Calculated properties

ZnHgS<sub>2</sub> in R3m, No. 160 was studied in HSE06@PBE, where its calculated band gap equals 1.28 eV.
Pb3SnTe4 in P4/mmm was studied in GGA-PBE, where its calculated band gap equals 0.43 eV.
Within HSE06@PBE, the KCsH<sub>2</sub>F<sub>4</sub>(1 0 0) surface in I422, No. 97 (14.8 Å slab) (remark: doubtful: the cells may differ in a second way, such as a distortion that only some of them made, so their differences needn't come from the stated change) is found to have a calculated band gap of 8.47 eV.
Within PBE0@PBE, the α-quartz BeF<sub>2</sub>(0001) surface in P3<sub>1</sub>21, No. 152 (7.0 Å slab) is found to have a calculated band gap of 10.24 eV.
HfSnSiO<sub>6</sub> in P2, No. 3 was studied in PBE0, where its calculated band gap equals 6.09 eV.
A film with its surfaces parallel to the (001) planes of Hg<sub>2</sub>Mg (approximately 14 Å thick, indexed in the ordered unit cell, with Pb on the outermost Hg sites) was studied in revPBE, where its calculated band gap equals 0.00 eV.
Within WC, the baddeleyite-type TaNO(0 1 0) surface (10.1 Å slab) is found to have a calculated band gap of 0.73 eV. In the lab, bulk TaNO (P21/c) shows a band gap of 2.4 eV (powder, metal-loaded photocatalyst).
A 2D form of GaIn<sub>5</sub>TeSe<sub>5</sub> was studied in PBE0@PBE, where its calculated band gap equals 2.83 eV.
La4N3HF2 in Pm was studied in HSE06, where its calculated band gap equals 2.32 eV.
Y<sub>2</sub>Be<sub>3</sub>As<sub>4</sub> in P-6m2, No. 187 was studied in GGA-PBEsol, where its calculated band gap equals 0.00 eV.
Within HSE06@PBE, the (11-20) surface of In3AlP4 in P3m1 (6.1 Å film) is found to have a calculated band gap of 1.87 eV. In experiments on In3AlP4 (alloy, P63mc), the band gap is 2.05 eV (nanostructure, 300 K, cathodoluminescence).
A sheet of HfTiN2Cl2 in P21/m (1 layer) was studied in HSE06, where its calculated band gap equals 2.20 eV.
K<sub>3</sub>Cl<sub>2</sub>Br in Immm, No. 71 was studied in PBE0@PBE, where its calculated band gap equals 6.56 eV.
the WSiGe(0 1 0) surface in Cmmm, No. 65 (8.0 Å slab) was studied in LDA, where its calculated band gap equals 0.00 eV.
Within GGA-PBE, the zinc blende HfC(1 1 0) surface (5.3 Å slab) is found to have a calculated band gap of 0.00 eV.
A (110) film of KF (about 11 Å thick) was studied in GGA-PBE, where its calculated band gap equals 4.68 eV.